Computed values

crystal; symmetry; method; mean atomic volume [A^3/atom]; experimental value
Bi1 S3 Sb1; Cm; r2SCAN+D3(BJ); 26; -
rock-salt ScC; Fm-3m; rVV10; 13; -
ordered Mg0.75Zn0.25O; Pm-3m; RPBE; 10; -
ordered SnPtS2Te1.75Se0.25; P3m1; PBE+D3(BJ); 23; -
ordered W0.5Mo0.5O3; Pm; rev-vdW-DF2; 13; -
ordered In0.25Ga0.375Al0.375N; Pm; DFT-PBEsol; 12; -
hcp Cu; P6_3/mmc; revPBE; 12; Cu (Fm-3m): volume 11.81 Å³/atom (diffraction)
F2 Pb1; P2_12_12_1; DFT-PBEsol; 18; F2 Pb1 (Fm-3m): volume 18.02 Å³/atom (diffraction)
ordered K0.5Na0.5NbO3; P4/mmm; DFT-PBEsol; 12; -
ordered AlP0.5As0.5; Pmc2_1; DFT (LDA); 21; -
Bi1 Ge1 In1 Te4; R3m; optB88-vdW; 33; -
ZrTi4N5; Immm; MACE-MPA-0 (machine-learned potential); 10; -
rhombohedral Sb; R-3m; PET-MAD-S 1.6 (machine-learned potential); 32; volume 30.20 Å³/atom (diffraction)
vacancy-ordered double perovskite Cs2SnI6; -; DFT-PBE; 49; volume 43.67 Å³/atom (293 K, diffraction)
S1 Se1 W1; P-3m1; PBE+D3(BJ); 19; -
Co1 Fe1; R-3m; MACE-MPA-0 (machine-learned potential); 12; Co1 Fe1 (Pm-3m): volume 11.66 Å³/atom (diffraction)